First-principles data

Formula  Symmetry  Case  Method  Remark  Cell volume per atom [A^3/atom]  lab value
Nb₂CSi  R3̄m  -  LDA  -  13.8  -
AlB₅N₆  P6̄2m  -1.5% uniaxial strain along [1-100]  PET-MAD-S 1.6+D3(BJ) (machine-learned potential)  -  9.5  -
Zn₆CN₂Te  Pmn2₁  +2.4% biaxial strain in the (100) plane  PBE  -  20.3  -
MoNbS₄  Cm  -  GFN1-xTB (tight binding)  doubtful: it relaxed to a cell whose proportions differ from the given one's by over 8%  16.5  -
AgRbCs₂F₆  Fm3̄m  -  WC  -  20.5  -
Ru₂LaAs₂  I4/mmm  -  PBE  -  19.3  -
monoclinic HfO₂  P2₁/c  -  MACE-MPA-0 (machine-learned potential)  -  11.8  volume 11.53 Å³/atom (diffraction)
Cd4Mg2S5Te  P3m1  -  PET-MAD-S 1.6+D3(BJ) (machine-learned potential)  -  25.6  -
Ga3AlN4  Cm  +1% biaxial strain in the (001) plane  PBE  -  11.6  -
ScGe₂InTe₅  P3m1  -  LDA  -  27.6  -
rhombohedral perovskite AlLaO₃  -  +1.6% uniaxial strain along [1-100]  LDA  -  10.6  unstrained AlLaO3 (R-3c): volume 10.85 Å³/atom (diffraction)
CdI2-type HfSe₂  -  -  LDA  -  23.2  -